Q: What does WC give for the (111) surface of L12 Fe3Pt (space group Pm-3m) (8.5 Å film) (remark: doubtful: it includes the strain energy of another functional's geometry)?
A: The surface formation energy is 2.46 J/m^2.

Q: What does PBE give for Pt1 Se1 Te1(11-20) (space group P3m1) (film thickness 9.8 Å)?
A: The surface formation energy is 0.74 J/m^2.

Task: estimate the MACE-MPA-0 (machine-learned potential) result for Al1 Ga3 In4 O12 (space group R3).
Answer: V/N 11.2 Å3/atom

Q: What does MACE-MPA-0 (machine-learned potential) give for Sr2HfSiO6 (space group Fm-3m)?
A: The formation energy per atom is -3.27 eV atom⁻¹.

Task: estimate the r2SCAN+rVV10 result for Hf1 N2 W1 (space group P-6m2).
Answer: D(E) averaged from about 0.4 eV below to about 0.4 eV above EF 0.157 states/eV per atom

Q: What does SevenNet-0+D3(BJ) (machine-learned potential) give for K2NiO2 (space group I4/mmm)?
A: The bulk elastic modulus is 29 GPa.

Q: What does PBEsol give for monoclinic lanthanum tantalate (space group P21/c)?
A: The V/N is 13.4 Å3/atom.
In experiments on it, the volume is 13.59 Å³/atom (diffraction).

Task: estimate the r²SCAN result for an isolated sheet of arsenic triiodide.
Answer: electron affinity (EA) 3.85 eV

Q: What does LDA give for Cd2 S1 Te2 Zn1(010) (space group Cm) (film thickness 6.6 Å)?
A: The electron affinity (EA) is 4.24 eV.

Task: estimate the r2SCAN+SOC result for neutral H in an interstitial position in ordered GaP0.5Sb0.5 (space group R3m) (28-atom simulation cell, with respect to the elemental phases) (remark: doubtful: it includes the strain energy of another functional's geometry).
Answer: formation enthalpy 1.13 eV

Task: estimate the r2SCAN+rVV10 result for a neutral Si self-interstitial in C4 Ge2 Si5 Sn1 (space group P1) (24-atom simulation cell, with respect to the elemental phases) (remark: doubtful: it includes the strain energy of another functional's geometry).
Answer: formation enthalpy 3.58 eV

Q: What does r²SCAN give for a Li substitutional on Zn (site 3 of 3) in ordered Mg0.4Zn0.6O (space group Cm) (1 out of 9) (remark: doubtful)?
A: The net spin magnetic moment per cell is 0.256 μB and the largest single-site spin moment (m_max) is 0.032 μB.

Task: estimate the SCAN result for Zr3Cu2Au2Pb2 (space group Amm2).
Answer: D(E) averaged from about 0.4 eV below to about 0.4 eV above EF 0.427 states/eV per atom

Task: estimate the PBE0@PBE result for Al1 B1 N2(11-20) (space group P3m1) (film thickness 7.2 Å).
Answer: electron affinity (EA) 1.83 eV

Q: What does PW91 give for ordered Sn0.5Si0.5O2 (space group C2221) (remark: doubtful: it includes the strain energy of another functional's geometry)?
A: The formation energy per atom is -2.12 eV atom⁻¹.

Q: What does LDA give for the (10-11) surface of CaAl2Si2-type BaCd2As2 (space group P-3m1) (6.9 Å film) (remark: doubtful: it includes the strain energy of another functional's geometry)?
A: The surface formation energy is 0.83 J/m^2.

Q: What does LDA give for a sheet of Ge3H (with F for the outermost H)?
A: The work function Φ is 7.29 eV.

Task: estimate the PBEsol result for Cd3 Hg1 Te5 Zn1 (space group Cm).
Answer: lattice constant a 15.01 Å, lattice parameter b 4.528 Å, lattice constant c 11.10 Å, crystal density 6.271 g cm⁻³, mean nearest-neighbor separation 2.738 Å and conventional-cell β 119.4 deg

Task: estimate the r²SCAN result for Cl3 I1 K4 Na4 O2 (space group Amm2) (remark: doubtful).
Answer: directionally averaged hole effective mass (harmonic mean) 1.693 mₑ

Q: What does PET-OMat-S (machine-learned potential) give for a Zr substitutional on Ti (next to 4 C and 2 N) in C3 N1 Ti4 (space group Pm-3m) (1 out of 16)?
A: The substitution energy is 0.40 eV.

Q: What does PBEsol give for ordered Hg0.5Zn0.5S(10-10) (space group P63mc) (film thickness 3.4 Å)?
A: The electron affinity (EA) is 4.12 eV.

Task: estimate the PBE result for a neutral Au vacancy in Cu5AuSn2 (space group Amm2) (32-atom cell, from the pure elements).
Answer: formation enthalpy 0.40 eV

Task: estimate the r²SCAN result for a P substitutional on S (next to 1 Mo and 2 Ta) in a sheet of Mo1 S4 Ta1 (12.5% P doping).
Answer: D(E) averaged from about 0.4 eV below to about 0.4 eV above EF 0.503 states/eV per atom

Q: What does LDA give for a (001) slab of B4 Co2 Mo1 (film thickness ~12 Å)?
A: The work function Φ is 5.39 eV.